compound; space group; system; measured; theory; remark; result
PrSeCl; P4/nmm; same cell size and shape as PrTeCl; -; TASK; -; highest spin magnetic moment among all atomic sites 1.924 μ_B
CdCrSi4O10; P4/ncc; -; -; TASK; -; highest spin magnetic moment among all atomic sites 3.810 μ_B
C6H18Cr2N12; R-3; -; -; PBEsol+SOC; -; "highest spin magnetic moment among all atomic sites 2.910 μ_B; largest orbital moment magnitude on any atom 0.025 μ_B"
NiCr2SnO6; R3; -; -; GGA-PBEsol; -; "highest spin magnetic moment among all atomic sites 2.794 μ_B; hole effective mass mh* harmonically averaged over directions 3.759 m_e"
BaSrCo4O8; P-3; ε_[0001] = -1.5%, uniaxial; -; BLYP; -; highest spin magnetic moment among all atomic sites 2.141 μ_B
YLuTi2O6; P-3m1; same cell size and shape as YLuAl2O6; -; HSE06 hybrid DFT; doubtful: a missing or small moment may come from starting with too little spin, or none; highest spin magnetic moment among all atomic sites 0.000 μ_B
Co3Ga2; P4/mmm; -; -; DFT-LDA; -; highest spin magnetic moment among all atomic sites 1.707 μ_B
MgMoF6; P-31c; (0001) biaxial strain, ε = -1.6%; -; HSE12s; -; highest spin magnetic moment among all atomic sites 1.315 μ_B
rosiaite-type NiSb2O6; P-31m; at 3 GPa; NiSb2O6 (P42/mnm) at ambient pressure: ordered moment = 1.6 μB (for Ni, 1.5 K, neutron powder diffraction); GGA-PBEsol; -; highest spin magnetic moment among all atomic sites 1.593 μ_B
Ca2RuSbO6; C2/m; -; -; r2SCAN meta-GGA; -; highest spin magnetic moment among all atomic sites 0.817 μ_B
zinc-blende MnTe; -; (111) biaxial strain, ε = -0.75%; unstrained MnTe (NiAs type, P63/mmc): ordered moment = 5 μB (for Mn); MS-PBEl; -; highest spin magnetic moment among all atomic sites 4.447 μ_B
Ti2VSSe5; P3m1; on the lattice of Hf2VSSe5; -; sX-LDA; -; highest spin magnetic moment among all atomic sites 2.126 μ_B
C6H6Cl6FeO9Ru2; P-1; pressure: 1 GPa; -; TASK; -; highest spin magnetic moment among all atomic sites 3.715 μ_B
BaCeFe2O6; P4/mmm; -; -; r2SCAN meta-GGA; doubtful; highest spin magnetic moment among all atomic sites 3.399 μ_B
Ba2CrNbO6; Fm-3m; ε_[111] = +0.8%, uniaxial; -; GGA-PBEsol; not the ground state; "highest spin magnetic moment among all atomic sites 2.631 μ_B; MAE (positive for easy axis) -0.002 meV atom⁻¹; Ku -0.019 MJ/m³; orbital moment of the most magnetic element -0.036 μ_B; strain energy Es 0.577 meV atom⁻¹; uniaxial normal stress (compression negative) 2.094 GPa"
Ca2AlCrF10; P-1; pressure: 3 GPa; -; GGA-PBEsol; -; highest spin magnetic moment among all atomic sites 2.783 μ_B
Ti2Si2O7; C2/m; -; -; r2SCAN meta-GGA; doubtful: it relaxed to a cell whose proportions differ from the given one's by over 8%; highest spin magnetic moment among all atomic sites 0.905 μ_B
ReTe2Cl12; P-1; -; -; PBEsol+SOC; -; "highest spin magnetic moment among all atomic sites 2.066 μ_B; largest orbital moment magnitude on any atom 0.077 μ_B"
KFeSe3; R-3m; -; -; GGA-PBEsol; -; highest spin magnetic moment among all atomic sites 0.234 μ_B
C4H12Cl2CoN20; P4nc; pressure: 8 GPa; -; r²SCAN+rVV10; -; highest spin magnetic moment among all atomic sites 0.873 μ_B
Na2PbMnP2O8; P-3m1; -; -; HLE16; -; highest spin magnetic moment among all atomic sites 4.698 μ_B
GdAu2Li; Fm-3m; -; -; GGA-PBEsol; -; highest spin magnetic moment among all atomic sites 7.040 μ_B
Cu2FeSiS4; Pmn21; spins up-up-down-down; Cu2FeSiS4 (Pmn21): ordered moment = 2.9 μB (for Fe, 2 K, neutron powder diffraction); PBEsol+U; -; highest spin magnetic moment among all atomic sites 3.301 μ_B
Cu2SnSiCl12; P-1; -; -; r2SCAN meta-GGA; -; highest spin magnetic moment among all atomic sites 0.507 μ_B
BaCaRh2O8; C2; -; -; r2SCAN meta-GGA; -; highest spin magnetic moment among all atomic sites 0.581 μ_B
VSn2PtS8; P2/m; -3.6% strain along [100], no Poisson relaxation; -; HSE06 hybrid DFT; doubtful: the cells may be in different spin or electronic states, so their differences needn't come from the stated change; highest spin magnetic moment among all atomic sites 1.106 μ_B
CoIrF6; R-3; -; -; HSE06 hybrid DFT; -; highest spin magnetic moment among all atomic sites 2.772 μ_B
Ca2CoAlO6; C2/m; same cell size and shape as Ca2IrAlO6; -; HSEsol; doubtful: the run may have ended in a false, metastable or unconverged electronic or spin state; highest spin magnetic moment among all atomic sites 1.043 μ_B
C5H10N2NiO8; P-1; at 4 GPa; -; DFT-LDA; -; highest spin magnetic moment among all atomic sites 1.513 μ_B
W3FeCo4; I4/mmm; same cell size and shape as Cr3FeCo4; -; r2SCAN meta-GGA; doubtful: this method may have relaxed the cell to another structure than the given one; highest spin magnetic moment among all atomic sites 2.237 μ_B
MnV5B8; C2; (100) biaxial strain, ε∥ = -1.5%, ε⊥ = 0; -; HSE06 hybrid DFT; doubtful; highest spin magnetic moment among all atomic sites 2.903 μ_B
CrRuIrGa; R3m; ε_[1-100] = -2%, uniaxial; -; HSEsol; doubtful: the result may have an error that comes from the set-up or the analysis; highest spin magnetic moment among all atomic sites 2.611 μ_B